DFT results

Compound & Space group & Case & Functional & Result & measured \\
\hline
InN(11$\bar{2}$0) & - & 10.7 Å thick film & PBEsol+D3 & conduction band minimum below the vacuum level 4.91 eV & InN (P63mc): electron affinity = 5.8 eV \\
FePO3 & R3m & neutral Fe vacancy, 40-atom cell & PBEsol & mean outward relaxation of the nearest neighbours around the defect 0.108 Å; largest displacement magnitude among host-lattice atoms 1.044 Å & - \\
Al$_{2}$Ga$_{2}$AsSb$_{3}$ & No. 8 & - & PBE & m$_{e}$* 0.05 mₑ & - \\
ferroelectric TaLiO$_{3}$ & - & - & HSE06@PBE & computed band gap 5.65 eV & band gap = 4.53 eV (powder, diffuse reflectance) \\